Computed values

With BEEF-vdW, we obtain for an As atom occupying a Sn lattice site in cubic antiperovskite SnSr₃O (1/7 substitution) a calculated highest occupied to lowest unoccupied eigenvalue gap of 0.000 eV.
Calculations on a (110) slab of Cu₄Zr₃Sc (P4/mmm) (film 6.8 angstroms in thickness) with DFT-r2SCAN yield a work function φ of 3.69 eV.
Calculations on a neutral vacancy on the Te sublattice (next to 2 Nb and 3 Te) in a sheet of NbGeTe₄ (36-atom supercell, elemental reference states) with DFT-HSE06 (remark: doubtful: it includes the strain energy of another functional's geometry) yield a defect formation enthalpy ΔHf of 0.11 eV.
With DFT-PBEsol, we obtain for an O atom occupying a N lattice site (next to 3 Cr and 3 Ti) in ZrTi₂CrN₄ (R3m) (1/16 substitution) a density of electronic states g(E) within roughly 0.4 eV on either side of the Fermi level of 0.379 states/eV per atom, a spin polarization near the Fermi level of -5.92 %, a M_tot per cell of 7.646 μB and a maximum local spin moment of 1.934 μB.
Calculations on a Cu atom occupying a Fe lattice site in FeScSi (P4/nmm) (1/8 substitution) with DFT-HSE06 yield a density of electronic states g(E) within roughly 0.4 eV on either side of the Fermi level of 0.416 states/eV per atom.
With DFT (LDA), we obtain for GaCu₂Ti₃ (P4/mmm) a density of electronic states g(E) within roughly 0.4 eV on either side of the Fermi level of 1.039 states/eV per atom.
With optPBE-vdW, we obtain for a neutral vacancy on the Al sublattice (site 1 of 6) in Al₈Ca₃Ba (Cm) (36-atom supercell, elemental reference states) (remark: doubtful: it includes the strain energy of another functional's geometry) a defect formation enthalpy ΔHf of 0.91 eV.
Calculations on Li6FeCl8 (Fm-3m) with AM05 yield a spin polarization near the Fermi level of -100 % and a maximum local spin moment of 3.446 μB.
As measured, AuSbTe (C2/c) has a highest zone-centre phonon of 159 cm⁻¹ (micro-Raman). With DFT-PBEsol, we obtain for AuSbTe (C2/c) (remark: doubtful: it relaxed to a cell whose proportions differ from the given one's by over 8%; without LO-TO splitting) a highest phonon wavenumber at q = 0 (without LO–TO splitting) of 162 cm-1.
With PET-MAD-S 1.6 (machine-learned potential), we obtain for a neutral Rh-on-Si antisite defect in Rh₃Zr₂Si (R-3m) (24-atom supercell, elemental reference states) (remark: doubtful) a defect formation enthalpy ΔHf of 1.64 eV.
Calculations on a Co atom occupying a Pt lattice site in PtRuHfSi₂ (I-4m2) (1/5 substitution) with PET-OMat-S (machine-learned potential) yield a substitutional energy of 0.19 eV.
Calculations on GaAlIn₂O₆ (Cm) with DFT (LDA) (remark: doubtful: it includes the strain energy of another functional's geometry) yield an energy of mixing ΔE_mix (reference states: InGaO₃ and InAlO₃, both in space group Cmc21) of 1.879 meV per atom.
Calculations on a Si atom occupying an Al lattice site in AlPdPt (Pnma) (1/8 substitution) with DFT-PBEsol yield a density of electronic states g(E) within roughly 0.4 eV on either side of the Fermi level of 0.333 states/eV per atom.
Calculations on a (11-20) film of In2CoNiSb2 (about 9 Å thick ({110} on the underlying cubic axes), with Au for the outermost Co) with DFT-HSE06 yield a calculated electronic band gap of 0.00 eV.
Calculations on a S atom occupying an O lattice site in ilmenite SnCdO₃ (1/24 substitution) with OFR2 (remark: doubtful: it includes the strain energy of another functional's geometry) yield a substitutional energy of 2.57 eV.
With vdW-DF3-opt2, we obtain for Zn₂Rh₄HfMg (P4/mmm) a density of electronic states g(E) within roughly 0.4 eV on either side of the Fermi level of 0.410 states/eV per atom.
As measured, undoped In2Zn2S5 (IIIa, R3m) has a band gap of 2.5 eV (300 K, direct, E perpendicular to c, reflection). Calculations on a Se atom occupying a S lattice site (next to 1 Zn) in In₂Zn₂S₅ (R3m) (1/20 substitution) with HSE06+D3(BJ) yield a calculated largest energy gap near the Fermi level of 0.932 eV and a calculated highest occupied to lowest unoccupied eigenvalue gap of 0.932 eV.
Calculations on an Ag atom occupying a Sr lattice site in Cu₃Sr₂O₅ (Cmmm) (1/8 substitution) with DFT-HSE06 (remark: doubtful: the cells may differ in a second way, such as a distortion that only some of them made, so their differences needn't come from the stated change) yield a density of electronic states g(E) within roughly 0.4 eV on either side of the Fermi level of 0.208 states/eV per atom.
Calculations on a (010) slab of V₂TiC₂ (Immm) (film 8.0 angstroms in thickness) with optB86b-vdW yield a density of electronic states g(E) within roughly 0.2 eV on either side of the Fermi level of 0.584 states/eV per atom.
Calculations on a Sn atom occupying a Sb lattice site in Ca₃NSb (P6₃/mmc) (1/6 substitution) with DFT-r2SCAN (remark: doubtful) yield a M_tot per cell of 0.122 μB and a maximum local spin moment of 0.016 μB.
Calculations on a neutral vacancy on the Sn sublattice (site 1 of 5) in Sn₇Ge₂Si₇ (P2) (32 atoms per supercell) with DFT (LDA) (remark: doubtful: a label or description may not fit the structure that was computed) yield a density of electronic states g(E) within roughly 0.4 eV on either side of the Fermi level of 0.176 states/eV per atom.
With DFT-HSE06, we obtain for NiCo₂PdGe₂ (P3m1) a calculated electronic band gap of 0.00 eV.
With revTPSS, we obtain for NbVMn2 (P4/mmm) a density of electronic states g(E) within roughly 0.4 eV on either side of the Fermi level of 0.502 states/eV per atom.
Calculations on the (110) surface of Sc3RhAu2 (P4/mmm) (9.3 Å film) with DFT-HSE06 yield a work function φ of 3.65 eV.